DFT results

silver(I) hexafluorophosphate (Fm-3m, #225)
functional: HSE06
theoretical band gap: 5.43 eV

La32AsN31 (Pm-3m, #221)
functional: HSE06
theoretical band gap: 0.58 eV

silicon monoselenide (Pmna, #53)
functional: G0W0 with spin-orbit coupling
theoretical band gap: 1.66 eV

SrZn(CO3)2 (R-3, #148), start: r²SCAN
functional: GW (G0W0@r2SCAN)
theoretical band gap: 7.50 eV

YTe7S16 (R-3m, #166)
functional: HSE06+D3
theoretical band gap: 0.00 eV

Ca16PdSi7O32 (Cm, #8)
functional: HSE06
theoretical band gap: 2.02 eV

tripotassium phosphide (P63/mmc, #194)
functional: HSE06+D3
theoretical band gap: 0.99 eV

eulytine (bismuth orthosilicate)
functional: HSE06
theoretical band gap: 5.35 eV
measured: optical gap = 4.35 eV (single crystal, transmission cut-off wavelength)

NaTbGeO4 (Pnma)
functional: HSE06
remark: 4f levels left out
theoretical band gap: 5.46 eV

CuMg2InS4 (I-42m, #121)
functional: DD-r2SCANH with spin-orbit coupling
theoretical band gap: 2.84 eV

HfZn2Al (P4/mmm, #123)
functional: PBEsol
theoretical band gap: 0.00 eV

MgCuAs (Pnma, #62)
functional: r2SCAN
theoretical band gap: 0.25 eV